Simulation summary

When manganese metasilicate (R$\bar{3}$) (with the lattice vectors of MnGeO$_{3}$) is calculated with HSE06, the calculated minimum direct band gap is 4.724 eV and the largest on-site spin moment is 4.399 μ_B.
When Ca$_{3}$SrS$_{4}$ (P4/mmm) (-0.75% [110] uniaxial strain) is calculated with HSE06, the calculated minimum direct band gap is 3.404 eV, the total energy per atom referenced to zero strain is 0.526 meV atom⁻¹ and the σ$_{uniaxial}$ (tensile > 0) is -0.935 GPa.
When MgCaSrSe$_{3}$ (C2/c) is calculated with CAM-B3LYP, the calculated minimum direct band gap is 5.818 eV.
When rocksalt calcium telluride (Fm$\bar{3}$m) (ε$_{biax}$ = -1.2% in the (001) plane) is calculated with GW (G₀W₀@PBE), the calculated minimum direct band gap is 3.890 eV.
We ran HSE06 on GaInCuAuTe$_{4}$ (I$\bar{4}$) and found that its calculated minimum direct band gap is 0.704 eV and its harmonic mean of the directional hole effective masses is 0.144 m0.
When HgTlAlSeTe3 (P1) is calculated with r2SCAN, the calculated minimum direct band gap is 0.753 eV.
When SrLiP (P$\bar{6}$m2) is calculated with sX-LDA, the calculated minimum direct band gap is 1.329 eV.
Experiment gives BeO (bromellite, P63mc) a band gap of 10.2 eV. When beryllium oxide (P4$_{2}$/mnm) is calculated with SOGGA, the calculated minimum direct band gap is 7.003 eV.
We ran evGW0@PBEsol on NaK₃TiS₄ (P4̄3m) (in the NaAg₃TiS₄ lattice) and found that its calculated minimum direct band gap is 3.844 eV.
When GaInSSe (P3m1) (ε$_{biax}$ = +1.5% in the (0001) plane) is calculated with CAM-B3LYP, the calculated minimum direct band gap is 3.522 eV.
When K4SeSO6 (P3m1) (-1% biaxial strain in the (0001) plane) is calculated with HISS, the calculated minimum direct band gap is 6.524 eV.
We ran MN15 on GeSi$_{5}$ (P3m1) and found that its calculated minimum direct band gap is 3.338 eV.
We ran LDA on ZrCdAg$_{2}$S$_{4}$ (I$\bar{4}$2m) and found that its calculated minimum direct band gap is 1.370 eV.
We ran LDA on CuMg$_{2}$N$_{2}$ (C2/m) and found that its calculated minimum direct band gap is 0.517 eV.
When LiLuC2O6 (R-3) (+1.6% uniaxial strain along [0001]) is calculated with WC, the calculated minimum direct band gap is 4.893 eV.
Experimentally, unstrained BaNb2O6 (C2221) has a band gap of 3.84 eV (powder, diffuse reflectance). When BaNb2O6 (C2/m) (-0.8% uniaxial strain along [001]) is calculated with optB88-vdW, the calculated minimum direct band gap is 3.369 eV.
When Rb$_{4}$Br$_{2}$IClF$_{4}$ (Amm2) (with the lattice vectors of Cs$_{4}$Br$_{2}$IClF$_{4}$) is calculated with DD-PBE0, the calculated minimum direct band gap is 5.753 eV.
When Al$_{2}$GeS (I$\bar{4}$2d) is calculated with HSE06, the calculated minimum direct band gap is 2.143 eV and the harmonic mean of the directional hole effective masses is 0.537 m0.
We ran LDA on ZnCd$_{2}$MgSO$_{3}$ (Pm) (-0.8% [010] uniaxial strain) and found that its calculated minimum direct band gap is 0.273 eV.
Experiment gives Zn2SiO4 (willemite, R-3) a band gap of 5.4 eV. We ran AM05 on spinel zinc silicate and found that its calculated minimum direct band gap is 2.694 eV.
When ScInCs$_{2}$S$_{4}$ (P$\bar{3}$m1) (with the lattice vectors of Rb$_{2}$InScS$_{4}$) is calculated with HSE06, the calculated minimum direct band gap is 3.164 eV.
When SnTi$_{2}$Se$_{6}$ (P$\bar{3}$m1) is calculated with mTASK, the calculated minimum direct band gap is 0.734 eV.
When Zn$_{2}$MgSe$_{3}$ (P$\bar{4}$m2) is calculated with HISS+SOC, the calculated minimum direct band gap is 2.992 eV.
We ran GW (G₀W₀@r²SCAN) on Bi$_{2}$Ge$_{2}$O$_{7}$ (C2/m) (under 12 GPa) and found that its calculated minimum direct band gap is 3.585 eV.
We ran r2SCAN on RbKS (P4$_{2}$/mmc) and found that its calculated minimum direct band gap is 2.508 eV.
Experiment gives CdS (P63mc) a band gap of 2.4 eV (bulk). When cadmium sulphide (P4$_{2}$/mnm) is calculated with DD-r²SCANH+SOC, the calculated minimum direct band gap is 2.870 eV.
We ran HSE06 on CsAg2RhF6 (R-3) (+1.6% uniaxial strain along [11-20]) and found that its calculated minimum direct band gap is 4.049 eV.
We ran optB86b-vdW on NbIrSn (F-43m) (-0.8% biaxial strain in the (001) plane) and found that its calculated minimum direct band gap is 1.004 eV.
When Zn$_{3}$HgMg$_{2}$Se$_{6}$ (P3m1) is calculated with N12-SX, the calculated minimum direct band gap is 1.432 eV.
Experiment gives unstrained ZnGeN2 (Pna21) a band gap of 3.4 eV (direct). When zinc germanium nitride (I$\bar{4}$2d) (ε$_{biax}$ = +1% in the (001) plane) is calculated with HSE06, the calculated minimum direct band gap is 2.922 eV.
When CaBiS2Br (C2/m) is calculated with WC, the calculated minimum direct band gap is 2.048 eV.
We ran HSE06 on BiSbIn2O6 (Pmn21) (+2% uniaxial strain along [001]) and found that its calculated minimum direct band gap is 3.140 eV.